Computed values

hexagonal MnGa2 in #191 by WC → net spin moment 0.00 μ_B/atom
Ti3Mg2 in R-3m by r2SCAN+D3(BJ) → net spin moment 0.44 μ_B/atom
FrOsF6 in R-3m by LDA → net spin moment 0.38 μ_B/atom
orthorhombic BaCu3O4 in #65, (010)-plane biaxial strain: +1% by BEEF-vdW → net spin moment 0.10 μ_B/atom
trigonal dicesium plutonium hexachloride in #164 by LDA+U → net spin moment 0.44 μ_B/atom
cubic Pt6AuMn in #225 by SCAN+rVV10 (remark: not the ground state) → net spin moment 0.64 μ_B/atom
orthorhombic FePd2Pt in #69 by PBEsol+SOC → net spin moment 1.00 μ_B/atom
FeCo2In2Ga2 in Fmmm by LDA (VWN) → net spin moment 0.00 μ_B/atom
orthorhombic TiMnIrNi in #47 by PBEsol+SOC (remark: not the ground state) → net spin moment 0.89 μ_B/atom
tetragonal AgNiZn2 in #123, in the unit cell of RhNiZn2 by PBEsol → net spin moment 0.00 μ_B/atom
Co2HfGa in P4/mmm, +3% biaxial strain in the (001) plane by PBEsol → net spin moment 0.17 μ_B/atom; vs lab value: unstrained Co2HfGa (Fm-3m): saturation moment per atom 0.15 μB
α-Sr2VO4, (100)-plane biaxial strain: +2.4% by PBEsol → net spin moment 0.12 μ_B/atom